DFT results

compound & space group & system & functional & remark & result & experiment \\
\hline
SiSe2 & Ibam & at 6 GPa & rVV10 & without LO-TO splitting & highest-frequency Γ mode without LO–TO splitting 484 cm⁻¹ & SiSe2 (bulk chain structure of edge-sharing tetrahedra, Ibam) at ambient pressure: highest zone-centre phonon = 515 cm⁻¹ (Raman) \\
AuGeSb & P2$_{1}$3 & - & BEEF-vdW & - & formation enthalpy 0.05 eV/atom & - \\